compound & symmetry & case & functional & remark & calculated energy gap [eV] & lab value \\
\hline
B2 AlNi & - & external pressure of 12 GPa & WC & - & 0.00 & AlNi (CsCl structure, Pm-3m) at ambient pressure: band gap 0 eV (metallic, no gap) \\
2H-WSe2 & P63/mmc & - & GLLB-SC & - & 1.35 & band gap 1.2 eV (n-type) \\
ordered Ta$_{0.75}$Nb$_{0.25}$S$_{1.75}$Se$_{0.25}$ & P3m1, #156 & +3% isotropic strain within the (0001) plane & r2SCAN+SOC & - & 0.00 & - \\
rhombohedral Bi & - & - & PW91 & - & 0.00 & smallest direct gap 0.01 eV (semimetal, gap at L point, approximate) \\
ordered Ge$_{0.75}$Si$_{0.25}$ & Cm, #8 & -1.5% isotropic strain within the (001) plane & HSE06@PBE & - & 0.86 & - \\
ordered Sn$_{0.25}$Ge$_{0.5}$Si$_{0.25}$O$_2$ & C2/m, #12 & +0.5% isotropic strain within the (001) plane & HSE06@PBE & - & 3.73 & - \\
Cu$_2$GaO$_4$Y & P-3m1, #164 & - & GW (G0W0@PBE) & - & 1.75 & - \\
C$_3$Ge$_2$Si$_5$ & R3m, #160 & +1% isotropic strain within the (0001) plane & GGA-PBEsol & - & 0.00 & - \\
Y3GaN4 & P3m1 & at 4 GPa & GW (G0W0@PBE) & - & 1.56 & - \\
SnSi2Ge3 & I-4m2 & +3.6% shear strain between [100] and [001] & LDA & - & 0.00 & - \\
3C-CSi & F-43m, #216 & sheared by +3% between the [001] and [110] axes & LDA (VWN) & - & 1.17 & unstrained CSi (β (cubic, diamond-type), F-43m): band gap 2.2 eV \\
ordered WTiS$_{3.5}$Se$_{0.5}$ & Pm, #6 & - & rev-vdW-DF2 & - & 0.00 & - \\
ordered In$_{0.5}$Al$_{0.5}$N & Pmc2$_1$, #26 & - & HSE06@PBE & - & 2.34 & In0.5Al0.5N (alloy, wurtzite, P63mc): optical gap 2.56 eV (film, sputtered on sapphire, degenerate n-type 10^20-10^21 cm-3, Burstein-Moss shifted) \\
HfO$_9$Sr$_3$Ti$_2$ & P4/mmm, #123 & sheared by +6.75% between the [100] and [001] axes & HSEsol & doubtful: the cell may not be fully relaxed & 3.09 & - \\
ordered Sn$_{0.5}$Si$_{4.5}$C & P3, #143 & -1% isotropic strain within the (0001) plane & GGA-PBE & - & 0.68 & - \\
Bi$_2$O$_6$PbSn & R-3, #148 & - & HSE & - & 2.80 & - \\
Cs2NaYCl6 & P4/mmm & P4/mmm order with 67% unlike pairs & HSEsol & - & 5.20 & - \\
MoSTe & - & ultrathin sheet & GGA-PBEsol & - & 0.00 & - \\
C$_4$HfSi$_3$ & P3m1, #156 & - & HSE & - & 1.61 & - \\
NaAlH4 & I-4m2 & - & optB88-vdW & - & 2.43 & - \\
NaSb & P2$_1$/c, #14 & (100) plane strained biaxially by -2.4%, remaining dimensions unchanged & RPBE & - & 0.39 & unstrained NaSb (P21/c): band gap 0.82 eV \\
ordered Mg$_2$Sn$_{0.5}$Si$_{0.5}$O$_4$ & F-43m, #216 & - & PBE0 & - & 5.70 & - \\
S$_3$Sb$_2$ & R-3m, #166 & - & HSE06@PBE & - & 0.55 & S3Sb2 (orthorhombic, Pnma): band gap 1.7 eV (300 K) \\
Mn$_2$Te$_3$ & R-3c, #167 & - & HSE & - & 0.00 & - \\
HfO$_4$Sn & P-42$_1$m, #113 & at the lattice parameters of SnGeO$_4$ & HSEsol & - & 5.62 & - \\
BaF$_6$Sn & R-3, #148 & -0.75% isotropic strain within the (0001) plane & mBJ & - & 7.77 & - \\
Ag$_{11}$CuSn$_4$ & Fmm2, #42 & - & r²SCAN & - & 0.00 & - \\
In3P2As & C222 & +1.5% uniaxial strain along [010], other dimensions held & AM05 & doubtful: so small a gap may close between the k-points & 0.07 & - \\
anatase-type O$_2$Zr & - & - & HSE & - & 5.60 & O2Zr (P21/c): band gap 5.3 eV \\
TiVO4 & I-4m2 & - & RPBE & - & 0.00 & - \\
Cd2SSe & P-4m2 & +2.4% shear strain between [100] and [001] & GGA-PBEsol & - & 0.66 & - \\
cubic O$_3$SrTi & - & - & HSEsol & - & 3.27 & band gap 3.2 eV (298 K) \\